Calculated properties

| Formula | Symmetry | Case | experimental value | Method | Remark | Result |
|---|---|---|---|---|---|---|
| C15 ZrV2 | Fd-3m | - | - | PBEsol | - | density of electronic states g(E) within roughly 0.4 eV on either side of the Fermi level 1.693 states/eV per atom |
| rock-salt MgSe | Fm-3m | - | - | LDA | - | mean atomic volume 19.6 Å³/atom |
| SnSSe | P3m1 | two-dimensional structure, 1L nanosheet | - | HSE06@PBE | doubtful | valence band maximum below the vacuum level 6.45 eV |
| YScInN3 | P3m1 | - | - | r2SCAN | - | mean atomic volume 12.9 Å³/atom |
| CdPbO2 | P4mm | two-dimensional structure, thickness of 2 layers | - | rev-vdW-DF2 | doubtful | electron affinity χ 2.81 eV |
| ordered Mg0.5Zn0.5O | P3m1 | - | Mg0.5Zn0.5O (alloy, P63mc): band gap = 4.5 eV (film) | PBE0@PBE | - | computed direct band gap 4.220 eV |
| rock-salt titanium(IV) carbide | Fm-3m | - | - | MS2 | - | density of electronic states g(E) within roughly 0.4 eV on either side of the Fermi level 0.138 states/eV per atom |
| FeCo4 | C2/m | (100)-oriented surface, 10.7 Å slab | - | EAM (force field) | - | E_surf 2.18 J/m^2 |
| Al5InGa2P6As2 | P1 | - | - | r2SCAN | - | orientationally averaged effective hole mass (harmonic average) 0.344 mₑ; formation energy referenced to the Cm phases of In3GaP3As and Al3GaP3As 6.473 meV per atom |
| Si3Ge3N8 | R-3m | - | - | PBEsol | - | ρ 5.387 g/cm3; average nearest-neighbor distance ⟨dNN⟩ 1.837 Å; length of lattice vector a 5.653 Å; length of lattice vector c 13.84 Å; mean bond length at the Ge site for 4-fold coordination 1.973 Å; mean bond length at the Si site for 4-fold coordination 1.836 Å |
| TiSn2S3Se3 | R3 | - | - | HSE06 | - | computed band-gap energy 0.78 eV |
| boron subphosphide (B6P) | R-3m | (0001)-oriented surface, 7.9 Å slab | - | HSE06 | - | electron affinity χ 3.93 eV |
| WMoS4 | P-6m2 | V substituting for W, 1 in 4 | - | r2SCAN+D3(BJ) | - | ΔE_sub -0.22 eV |
| TiSe | P63/mmc | (10-10) surface, 5.8 Å film | - | LDA | - | vacuum work function 4.09 eV |
| SbAsO4 | P2_1/m | two-dimensional structure, 1L nanosheet | - | rev-vdW-DF2 | - | electron affinity χ 3.46 eV |
| ZrTaN2 | P-3m1 | (10-10)-oriented surface, 7.8 Å slab | - | PBEsol | - | vacuum work function 3.95 eV |
| ordered Sn0.5Ge0.5Se | Pmc2_1 | two-dimensional structure, 1L nanosheet | - | HSE06@PBE | - | computed direct band gap 1.701 eV |
| Ta2ZnS4 | P-3m1 | - | - | PBE+D3(BJ) | - | mean atomic volume 16.9 Å³/atom |
| GST225 (Ge2Sb2Te5) | Cm | - | Ge2Sb2Te5 (phase not stated): optical gap = 0.5 eV (polycrystal, optical absorption) | LAK | doubtful: the gap is so narrow that the bands may be crossed or inverted | computed band-gap energy 0.05 eV |
| RuNiSi2 | Pmn2_1 | - | - | SevenNet-0 (machine-learned potential) | - | formation energy from the elements -0.60 eV/atom |
| ordered ZnS0.5Se0.5 | P3m1 | (11-20)-oriented surface, 3.9 Å slab | - | r2SCAN | doubtful: it includes the strain energy of another functional's geometry | E_surf 0.34 J/m^2 |
| D023 HfAl3 | I4/mmm | - | - | PBEsol | - | density of electronic states g(E) within roughly 0.2 eV on either side of the Fermi level 0.293 states/eV per atom |
| Hf2ZrSe6 | P-3m1 | neutral v_Zr defect, 36-atom supercell | - | PBE+D3(BJ) | doubtful: the moment doesn't fit the electron count, so bands are partly filled on this k-mesh | net spin magnetization integrated over the cell 0.666 Bohr magnetons; largest atomic spin magnetic moment 0.059 Bohr magnetons |
| RuNiAl3 | I4mm | - | - | r2SCAN | - | mean atomic volume 13.0 Å³/atom |